Calculated properties

* Al₄Ba (space group I4/mmm): optB88-vdW (remark: without LO-TO splitting) highest Γ-point phonon frequency 315 cm-1
* CdPbSeTe (space group R3m), uniaxial strain ∥ [0001]: +0.8%: DFT-LDA (remark: without LO-TO splitting) highest Γ-point phonon frequency 133 cm-1
* 1T-tantalum diselenide: rev-vdW-DF2 (remark: without LO-TO splitting) highest Γ-point phonon frequency 262 cm-1
* GaP (space group P63/mmc): rev-vdW-DF2 (remark: without LO-TO splitting) highest Γ-point phonon frequency 437 cm-1; vs experiment: GaP (zinc blende, F-43m): highest zone-centre phonon 367.3 cm⁻¹ (300 K, Raman scattering)
* NbSiC₂ (space group P6₃mc): PET-OMAD-S (machine-learned potential) (remark: without LO-TO splitting) highest Γ-point phonon frequency 726 cm-1
* TiZr₃Se₈ (space group Pmm2): SevenNet-0 (machine-learned potential) (remark: doubtful: it relaxed to a cell whose proportions differ from the given one's by over 8%; without LO-TO splitting) highest Γ-point phonon frequency 256 cm-1
* CsRbI2 (space group P-3m1), on the lattice of CsRbBr2: GGA-PBE (remark: without LO-TO splitting) highest Γ-point phonon frequency 103 cm-1
* Zr₄LiNaO₈ (space group F-43m): PET-OMat-S (machine-learned potential) (remark: without LO-TO splitting) highest Γ-point phonon frequency 545 cm-1
* rock-salt TiC (space group Fm-3m), +3% biaxial strain in the (111) plane, other dimensions held: GGA-PBEsol (remark: without LO-TO splitting) highest Γ-point phonon frequency 490 cm-1
* Pb₃SnGe₄ (space group P-43m): MACE-MPA-0 (machine-learned potential) (remark: without LO-TO splitting) highest Γ-point phonon frequency 164 cm-1
* C (space group Fd-3m), -1% uniaxial strain along [110]: r2SCAN+D3(BJ) (remark: without LO-TO splitting) highest Γ-point phonon frequency 1357 cm-1; vs experiment: unstrained C (diamond, Fd-3m): highest zone-centre phonon 1332 cm⁻¹ (single crystal, Raman)
* Fe3AlC (space group Pm-3m), on the lattice of Ti3AlC: PET-OMat-S (machine-learned potential) (remark: without LO-TO splitting) highest Γ-point phonon frequency 412 cm-1
* V₂PtP₂Br₂ (space group C2/m): GGA-PBE (remark: without LO-TO splitting) highest Γ-point phonon frequency 426 cm-1
* hexagonal close-packed metallic lithium: WC (remark: without LO-TO splitting) highest Γ-point phonon frequency 331 cm-1
* scandium mononitride (space group Fm-3m), lattice fixed to that of TiN: PET-OMAD-S (machine-learned potential) (remark: without LO-TO splitting) highest Γ-point phonon frequency 494 cm-1; vs experiment: ScN (Fm-3m): highest zone-centre phonon 340.7 cm⁻¹ (film, spectroscopic ellipsometry)
* TiSiC₂ (space group P3m1): MACE-MPA-0 (machine-learned potential) (remark: without LO-TO splitting) highest Γ-point phonon frequency 759 cm-1
* lithium hexafluoroarsenate (space group R-3), uniaxial strain ∥ [11-20]: -1%: GGA-PBEsol (remark: without LO-TO splitting) highest Γ-point phonon frequency 666 cm-1; vs experiment: unstrained LiAsF6 (R-3): highest zone-centre phonon 712 cm⁻¹ (powder, infrared absorption)
* ZnPbTe₂ (space group P3m1): DFT-LDA (remark: without LO-TO splitting) highest Γ-point phonon frequency 196 cm-1
* GaIn₃Se₃S (space group P3m1): SevenNet-l3i5+D3(BJ) (machine-learned potential) (remark: without LO-TO splitting) highest Γ-point phonon frequency 272 cm-1
* AuW (space group Pm-3m): GGA-PBE (remark: without LO-TO splitting) highest Γ-point phonon frequency 98 cm-1
* GaAl₃N₄ (space group Pm-3m), pressure: 6 GPa: PET-OMat-S (machine-learned potential) (remark: without LO-TO splitting) highest Γ-point phonon frequency 680 cm-1
* hexagonal diamond Sn (space group P63/mmc): GGA-PBEsol (remark: without LO-TO splitting) highest Γ-point phonon frequency 190 cm-1; vs experiment: Sn (β-Sn, I41/amd): highest zone-centre phonon 126.6 cm⁻¹ (Γ5 mode, zero-pressure value of fit to pressure data, Raman spectroscopy)
* cesium dibromochloride (space group P4/mmm): PET-MAD-S 1.6 (machine-learned potential) (remark: without LO-TO splitting) highest Γ-point phonon frequency 262 cm-1
* Ga3NPAs (space group P3m1): PET-OMAD-S (machine-learned potential) (remark: without LO-TO splitting) highest Γ-point phonon frequency 551 cm-1
* Hg3NF3 (space group Pm-3m): DFT-LDA (remark: doubtful; without LO-TO splitting) highest Γ-point phonon frequency 333 cm-1
* layered lithium cobaltate, under biaxial strain of -1% in the (11-20) plane: GGA-PBEsol (remark: without LO-TO splitting) highest Γ-point phonon frequency 595 cm-1; vs experiment: unstrained LiCoO2 (rhombohedral layered, R-3m): highest zone-centre phonon 595 cm⁻¹ (Raman spectroscopy)
* dicesium trisulfide (space group Cmc2₁), lattice fixed to that of Cs₂Se₃: GGA-PBEsol (remark: without LO-TO splitting) highest Γ-point phonon frequency 459 cm-1
* HfAl₂MgO₆ (space group P-3m1): MACE-MPA-0 (machine-learned potential) (remark: without LO-TO splitting) highest Γ-point phonon frequency 876 cm-1
* GeSi₅ (space group Pmma), pressure: 4.5 GPa: GGA-PBE (remark: without LO-TO splitting) highest Γ-point phonon frequency 518 cm-1
* InScN₂ (space group P4/mmm): PET-OMat-S (machine-learned potential) (remark: without LO-TO splitting) highest Γ-point phonon frequency 499 cm-1
* Ga₃InN₄ (space group P-43m): vdW-DF2 (remark: without LO-TO splitting) highest Γ-point phonon frequency 582 cm-1
* Zr₂Sc₂O₇ (space group Fd-3m): GGA-PBEsol (remark: without LO-TO splitting) highest Γ-point phonon frequency 787 cm-1